rhombohedral NaLaSe2 (space group R-3m) was studied in r²SCAN+rVV10 (remark: without LO-TO splitting), where its highest optical phonon frequency at Γ equals 184 cm-1.

Within r²SCAN, of the electrons alone, rock-salt AgBr (space group Fm-3m) is found to have a refractive index of 2.286 and a birefringence of 0.000. When it is measured, the refractive index is 2.253 (at 589.3 nm).